Compound & Space group & measured & Theory & Remark & Result \\
\hline
MgBiO$_{2}$Br & P4mm & - & r2SCAN+rVV10 & - & volume 18.9 Å³/atom \\
Fe$_{2}$Sr$_{3}$TeO$_{9}$ & P-3c1 & - & HSE06 hybrid DFT & - & site magnetic moment (max.) 3.89 μB; magnetization 0.00 T; energetic preference for ferromagnetism over the lowest-lying alternative ordering -221 meV per magnetic atom \\
sodium gallium hydride (NaGaH$_{2}$) & Pnma & - & r2SCAN meta-GGA & - & ρ 2.73 g/cm3; E$_{coh}$ per atom 2.36 eV/atom \\
copper magnesium sulfide (Cu$_{2}$Mg$_{3}$S$_{4}$) & R-3m & - & HSE06 hybrid DFT & - & calculated VBM–CBM gap 2.84 eV \\
intermetallic HfTiMo & Imma & - & DFT (PBE) & - & shear modulus G 38 GPa; Young modulus 104 GPa \\
FeOBr & P2$_{1}$/c & - & r2SCAN+rVV10 & - & ρ 4.06 g/cm3; energy above the convex hull of competing phases 83 meV per atom; E$_{coh}$ per atom 4.27 eV/atom \\
strontium calcium silicide (SrCaSi) & Pnma & - & a fit to the RPA's screening (on r2SCAN's bands) & - & range-separation parameter of the model dielectric function 1.14 Å⁻¹ \\
antiperovskite Mg$_{3}$SbN & - & Mg3SbN (Pm-3m): smallest direct gap = 1.3 eV (film, 295 K, optical absorption onset) & DFT (PBE) & - & calculated VBM–CBM gap 0.72 eV \\
Na$_{5}$LiO$_{6}$ & R3m & - & r2SCAN meta-GGA & - & volume 12.2 Å³/atom \\
intermetallic Fe$_{2}$Ga$_{9}$ & I4/mmm & - & r2SCAN meta-GGA & - & heat of formation 0.03 eV/atom \\
TlC$_{7}$F & P3 & - & HSE06 hybrid DFT & - & calculated VBM–CBM gap 0.15 eV \\
RbAg3S2 & P-3m1 & - & r2SCAN meta-GGA & - & heat of formation -0.50 eV/atom \\
strontium tantalum oxide (SrTa$_{4}$O$_{11}$) & P6$_{3}$22 & - & HSE06 hybrid DFT & - & heat of formation -3.06 eV/atom \\
Ba2ZrS4 & I4/mmm & - & HSE06 hybrid DFT & - & calculated min. direct gap 1.53 eV \\
AgAsP$_{2}$S$_{6}$ & Pc & - & HSE06 hybrid DFT & - & calculated VBM–CBM gap 2.66 eV \\
SbPO$_{4}$ & P2$_{1}$/m & - & r2SCAN+rVV10 & - & shear modulus G 24 GPa; Young modulus 62 GPa \\
gold tantalum sulfide (Au$_{3}$TaS$_{4}$) & P-43m & - & HSE06 hybrid DFT & - & calculated min. direct gap 2.10 eV \\
intermetallic Sc$_{2}$PtSn & Fm-3m & - & r2SCAN meta-GGA & - & calculated VBM–CBM gap 0.00 eV \\
lead iron tungsten oxide (Pb$_{2}$FeWO$_{6}$) & Fm-3m & - & r2SCAN meta-GGA & - & volume 12.7 Å³/atom \\
InSnPN4 & I-4 & - & HSE06 hybrid DFT & - & calculated min. direct gap 3.55 eV \\
Ag2Ba2CoO2Se2 & I4/mmm & - & r2SCAN meta-GGA & - & heat of formation -1.48 eV/atom \\
intermetallic Li$_{7}$Sn$_{2}$ & Imma & Li7Sn2 (Cmmm): formation enthalpy = -366 kJ/mol (taking Li₁₃Sn₅'s enthalpy from a CALPHAD assessment, at 298 K, from hydrogen sorption equilibria) & r2SCAN meta-GGA & - & heat of formation -0.36 eV/atom \\
intermetallic U$_{2}$Be & P6/mmm & - & r2SCAN meta-GGA & - & ρ 17.02 g/cm3; E$_{coh}$ per atom 4.94 eV/atom; density of states at the Fermi level 0.38 per eV per atom \\
potassium sodium antimonide (K$_{2}$NaSb) & P4/nmm & - & r2SCAN+rVV10 & - & ρ 2.85 g/cm3; energy above the convex hull of competing phases 14 meV per atom; E$_{coh}$ per atom 2.01 eV/atom \\
zirconium rhodium arsenide (ZrRhAs) & F-43m & - & r2SCAN meta-GGA & - & ρ 7.99 g/cm3; energy above the convex hull of competing phases 11 meV per atom; E$_{coh}$ per atom 5.81 eV/atom \\
intermetallic Mg$_{2}$Ir$_{5}$Pt$_{5}$Zn$_{8}$ & P4/mmm & - & r2SCAN meta-GGA & - & shear modulus G 75 GPa; Young modulus 200 GPa \\
CsRbSn2I6 & Fm-3m & - & PBEsol, harmonic & - & lowest zone-centre optic phonon wavenumber calculated with PBEsol (negative when imaginary) -25 cm-1; PBEsol maximum zone-center phonon frequency without the nonanalytic term 121 cm-1; lowest cell-doubling zone-boundary phonon frequency from PBEsol (imaginary frequencies given as negative) -23 cm-1; most negative phonon frequency (PBEsol, 0 if no imaginary modes) -25 cm-1; maximum phonon frequency (PBEsol) 144 cm-1 \\
Tl2CuFeO5 & P-6m2 & - & r2SCAN meta-GGA & - & heat of formation -0.96 eV/atom \\
CuTmTeS & P2$_{1}$/c & - & HSE06 hybrid DFT & 4f levels left out & calculated min. direct gap 1.23 eV \\
intermetallic AgPb$_{3}$ & Pm-3m & - & r2SCAN meta-GGA & - & ρ 10.97 g/cm3; E$_{coh}$ per atom 2.73 eV/atom; density of states at the Fermi level 0.55 per eV per atom \\
VCo4Be5 & P4/mmm & - & r2SCAN meta-GGA & - & shear modulus G 106 GPa; Young modulus 269 GPa \\
CsCu3O2 & P-3m1 & - & HSE06 hybrid DFT & - & calculated VBM–CBM gap 2.74 eV \\